formula; space group; system; functional; remark; result; measured
monoclinic MnFe4Pd11; Cm; -; r2SCAN; -; "density of states within about 0.4 eV of the Fermi level 0.616 states/eV per atom; spin polarisation near the Fermi level -46.44 %; largest spin moment on one atom 4.019 μB"; -
SnGe; I-4m2; +2.4% biaxial strain in the (001) plane; LAK; -; density of states within about 0.2 eV of the Fermi level 0.055 states/eV per atom; -
monoclinic PtNiCu2; C2/m; at 4.5 GPa; PET-OMat-S (machine-learned potential); -; lowest optical phonon at the zone centre (negative if imaginary) 110.0 cm⁻¹; -
zinc-blende CdS; F-43m; -1% uniaxial strain along [111]; PBE; -; volume 25.8 Å³/atom; unstrained CdS (F-43m): volume 24.81 Å³/atom (diffraction)
SnSi3C4; Cm; -; PBEsol; -; density of states within about 0.2 eV of the Fermi level 0.185 states/eV per atom; -
trigonal Pd2CuSn; P3m1; -; PBE; -; "density of states within about 0.2 eV of the Fermi level 0.472 states/eV per atom; mean Fermi velocity 5.458 10⁵ m/s"; -
moncheite (PtTe2); -; -1% biaxial strain in the (10-10) plane; PBEsol; -; "density of states within about 0.2 eV of the Fermi level 0.392 states/eV per atom; mean Fermi velocity 5.667 10⁵ m/s; energy relative to the unstrained cell 1.755 meV/atom; mean in-plane stress, positive in tension -1.175 GPa"; -
NbPtS2Se2; P2/m; on the lattice of VPtS2Se2; LDA; -; density of states within about 0.2 eV of the Fermi level 0.663 states/eV per atom; -
rhombohedral PbTiO3; R3m; +2% uniaxial strain along [0001], other dimensions held; PBEsol; -; "mean distance to the nearest neighbour 1.988 Å; shortest distance from O to its first shell of neighbours 1.862 Å; longest distance from O to its first shell of neighbours 2.140 Å"; -
cubic BaSnO3; Pm-3m; +1.5% uniaxial strain along [110]; PBEsol; -; "density 7.144 g/cm³; mean distance to the nearest neighbour 2.232 Å; shortest distance from O to its first shell of neighbours 2.055 Å; longest distance from O to its first shell of neighbours 2.074 Å; mean transverse strain -0.341 %"; unstrained BaSnO3 (cubic, Pm-3m): density 7.24 g/cm³ (298 K)
orthorhombic Pb2Hf2N3F3; Pmmm; at 16 GPa; r²SCAN+rVV10; -; volume 13.3 Å³/atom; -
rhombohedral C3Si3N8; R-3m; -; PET-MAD-S 1.6+D3(BJ) (machine-learned potential); without LO-TO splitting; top optical phonon 1017 cm-1; -